- NbAsSe5, Mo substituting for Nb in a sheet, 1 in 4: r²SCAN lattice parameter a 3.585 angstrom, cell length b 10.98 angstrom, thickness excluding van der Waals radii 7.678 angstrom, ⟨d<sub>NN</sub>⟩ (dopant site, 8-fold coordination) 2.656 angstrom, relative change in area per atom -0.752 %
- BaMg2Si2 [I4/mmm]: r²SCAN lattice parameter a 4.654 angstrom, unit cell dimension c 11.01 angstrom, D<sub>calc</sub> 3.371 g/cm3, avg. NN distance r<sub>NN</sub> 2.803 angstrom, shortest interatomic contact 2.471 angstrom [lab value: a = 4.65, c = 11.09 Å (diffraction)]
- α-Ta<sub>2</sub>C [P-3m1], Ni substituting for Ta (NiTa), 1/18 substitution: r²SCAN lattice parameter a 3.098 angstrom, unit cell dimension c 4.920 angstrom, ⟨d<sub>NN</sub>⟩ (dopant site, 3-fold coordination) 2.159 angstrom, per-atom volume change ΔV/V<sub>0</sub> -1.229 %
- CoSb<sub>2</sub>O<sub>3</sub>Br<sub>2</sub>, 2D slab: r²SCAN lattice parameter a 5.205 angstrom, cell length b 8.221 angstrom, thickness excluding van der Waals radii 5.962 angstrom
- LaCsS<sub>2</sub> [R-3m]: r²SCAN lattice parameter a 4.334 angstrom, unit cell dimension c 24.25 angstrom [lab value: a = 4.306, c = 24.08 Å (α-NaFeO2 type, X-ray diffraction)]
- ThCr2Si2-type Ir<sub>2</sub>GdSi<sub>2</sub>, Zn substituting for Si (ZnSi), 1/10 substitution: PBEsol (remark: not the ground state) lattice parameter a 4.061 angstrom, unit cell dimension c 9.952 angstrom, ⟨d<sub>NN</sub>⟩ (dopant site, 5-fold coordination) 2.490 angstrom, per-atom volume change ΔV/V<sub>0</sub> 0.696 %
- Ag<sub>3</sub>Pt<sub>13</sub> [Amm2]: r²SCAN lattice parameter a 7.921 angstrom, cell length b 7.963 angstrom, unit cell dimension c 7.895 angstrom
- Al<sub>2</sub>TaTi<sub>4</sub>C<sub>3</sub> [R3m], Cl substituting for C (ClC) (site 3 of 3), 1/12 substitution: r²SCAN lattice parameter a 3.089 angstrom, unit cell dimension c 48.66 angstrom, ⟨d<sub>NN</sub>⟩ (dopant site, 6-fold coordination) 2.290 angstrom, per-atom volume change ΔV/V<sub>0</sub> 1.204 %
- Co<sub>2</sub>Ir<sub>2</sub>Ru, (0001)-cut slab, ≈10-Å-thick layer, indices in the ordered crystal's lattice basis: PBEsol lattice parameter a 2.637 angstrom, avg. NN distance r<sub>NN</sub> 2.533 angstrom, thickness excluding van der Waals radii 8.130 angstrom
- Ga<sub>6</sub>P<sub>5</sub>Sb [Cm], In substituting for Ga (InGa) (site 1 of 4), 1/18 substitution: r²SCAN lattice parameter a 6.826 angstrom, cell length b 11.84 angstrom, unit cell dimension c 6.893 angstrom, ⟨d<sub>NN</sub>⟩ (dopant site, 4-fold coordination) 2.568 angstrom, per-atom volume change ΔV/V<sub>0</sub> 1.323 %
- Al<sub>2</sub>PdIr<sub>2</sub>FeTi<sub>2</sub> [P-4m2]: r²SCAN lattice parameter a 4.242 angstrom, unit cell dimension c 6.219 angstrom
- NbTe<sub>4</sub> [C2/c], Rh substituting for Nb (RhNb), 1/6 substitution: PBEsol lattice parameter a 9.259 angstrom, cell length b 9.187 angstrom, unit cell dimension c 6.799 angstrom, ⟨d<sub>NN</sub>⟩ (dopant site, 8-fold coordination) 2.796 angstrom, per-atom volume change ΔV/V<sub>0</sub> 0.692 %
- PtLi<sub>2</sub>H<sub>6</sub> [Fm-3m]: HSE06 lattice parameter a 6.676 angstrom, D<sub>calc</sub> 4.799 g/cm3, avg. NN distance r<sub>NN</sub> 1.792 angstrom, shortest interatomic contact 1.629 angstrom [lab value: a = 6.768 Å (295 K, powder X-ray diffraction)]
- RhRuZr<sub>4</sub> [P4/mmm]: r²SCAN lattice parameter a 3.296 angstrom, unit cell dimension c 10.57 angstrom, D<sub>calc</sub> 8.228 g/cm3, avg. NN distance r<sub>NN</sub> 2.839 angstrom, shortest interatomic contact 2.833 angstrom
- Pb<sub>2</sub>LiCl<sub>5</sub> [P1]: PBEsol lattice parameter a 5.637 angstrom, cell length b 6.676 angstrom, unit cell dimension c 7.321 angstrom, D<sub>calc</sub> 4.325 g/cm3, avg. NN distance r<sub>NN</sub> 2.585 angstrom, mean interatomic distance between lead and its 6 nearest neighbouring atoms 2.871 angstrom
- KRbS [Pnma], Se substituting for S (SeS), 1/8 substitution: HSE06 lattice parameter a 8.338 angstrom, cell length b 5.023 angstrom, unit cell dimension c 9.550 angstrom, ⟨d<sub>NN</sub>⟩ (dopant site, 9-fold coordination) 3.439 angstrom, per-atom volume change ΔV/V<sub>0</sub> 1.418 %